| formula | symmetry | case | theory | remark | result | expt. |
|---|---|---|---|---|---|---|
| Mg₂Zn₃S₅ | No. 44 | under uniaxial strain of +1% in the [010] direction | PBEsol | - | cell volume per atom 20.6 A^3/atom | - |
| AuPd₂CuSn₂ | No. 156 | - | rMS-RPBEl | - | heat of formation -0.30 eV/atom | - |
| methane (CH₄) | No. 217 | - | r²SCAN+D3(BJ) | doubtful: two programs disagree under rVV10 | cell volume per atom 9.2 A^3/atom | - |
| K2NiF4-type calcium orthogermanate | No. 139 | under biaxial strain of -1.5% in the (001) plane | revTPSS | - | theoretical minimum direct band gap 3.979 eV | - |
| In2AlAs3 | Cm | - | PBEsol+D3(BJ) | - | theoretical band gap E_g 0.30 eV | - |
| C₆H₁₃ClN₂ | No. 36 | under 3 GPa | HSE06+D3(BJ) | - | theoretical band gap E_g 6.32 eV | - |
| SiGe | Pmma | - | GFN1-xTB (tight binding) | - | bulk modulus K 77 GPa | - |
| Ge₂ZnO₂Cl₂ | No. 12 | - | r²SCAN+rVV10 | - | mass density 4.299 g cm⁻³; mean distance to the closest neighbouring atom 2.121 Å; cell length b 3.384 Å; cell parameter along the c axis 7.545 Å; conventional-cell β 126.1 °; average of the 3 shortest interatomic distances from the Ge site 2.041 Å | - |
| La₂AlO₂ | No. 139 | - | HSEsol+SOC | - | theoretical band gap E_g 0.00 eV | - |
| ZrCo₇ | No. 225 | same cell size and shape as ZrIr₇ | PET-OMat-S (machine-learned potential) | - | longitudinal wave speed c_L in a polycrystal 3.026 km s⁻¹; transverse sound velocity v_t of the polycrystalline aggregate 1.895 km s⁻¹; elastic-constant Debye temperature T_D 251.4 K | - |
| AuIn₂ | No. 225 | [111] axis strained by +1.5%, remaining dimensions unchanged | PBEsol | - | density of states within about 0.2 eV of the Fermi energy 0.347 states/eV per atom; average Fermi velocity 11.51 10⁵ m/s; E(ε) − E(0) 1.195 meV atom⁻¹; σ (uniaxial, tension positive) 1.303 GPa | - |
| TiMoSiC₃ | No. 156 | - | mBEEF | - | density of states within about 0.4 eV of the Fermi energy 0.206 states/eV per atom | - |
| HfTa₂C | No. 65 | [100] axis strained by +3%, remaining dimensions unchanged | PBEsol | - | theoretical band gap E_g 0.00 eV | - |
| hexagonal cadmium sulfide | - | under biaxial strain of -1% in the (10-10) plane | PBEsol | without LO-TO splitting | highest optical phonon frequency at Γ 300 cm⁻¹ | CdS (F-43m): highest zone-centre phonon = 246 cm⁻¹ (film, 4.1 nm, 100 K, in situ resonant Raman) |
| HfPt₃ | No. 221 | same cell size and shape as CrPt₃ | r2SCAN | - | density of states within about 0.2 eV of the Fermi energy 0.056 states/eV per atom; G_VRH 164.0 GPa; Hill-averaged Young's modulus 429.0 GPa; C11 538.2 GPa; C12 288.6 GPa; C44 197.0 GPa | - |
| Y4P3Bi | Pm-3m | at 2 GPa | PBEsol | - | R(589 nm) 37.79 %; refractive index at 589 nm 3.109; k (589 nm) 1.763; refractive index at 193 nm 1.667; k (193 nm) 2.163 | - |
| Nb2Si3C5 | I-4m2 | -1.2% biaxial strain in the (001) plane | r2SCAN | - | density of states within about 0.2 eV of the Fermi energy 0.241 states/eV per atom; E(ε) − E(0) 4.040 meV atom⁻¹; mean in-plane normal stress in the tension-positive convention -4.422 GPa | - |
| FeIn4 | Im-3m | - | PBEsol+DMFT | - | largest lasting magnetic moment of any d shell in the paramagnetic regime 1.067 μB; largest equal-time local magnetic moment of any d shell 1.965 μB; quasi-particle mass in units of the bare band mass 1.872 | - |
| NbRh2Co | P4/mmm | - | SCAN+rVV10 | - | theoretical band gap E_g 0.00 eV | - |
| TaCu | P21/m | on the lattice of TaRh | r2SCAN | - | mean distance to the closest neighbouring atom 2.684 Å; average of the 12 shortest interatomic distances from the Cu site 2.816 Å | - |
| Fe2Co3PdNi2 | Cmmm | - | HSE06 | doubtful: it includes the strain energy of another functional's geometry | heat of formation -0.18 eV/atom | - |
| Fr3HBr2 | P-3m1 | - | r²SCAN+SOC | doubtful | m_h* (harmonic average over directions) 7.811 m_e | - |
| alpha-germanium monosulfide | - | - | HLE16 | doubtful | electron band mass 0.41 m_e | - |
| 4H-SiC | P63mc | +2.4% shear strain between [1-100] and [0001] | r2SCAN | - | theoretical band gap E_g 2.50 eV | unstrained SiC (4H, P63mc): band gap = 3.3 eV |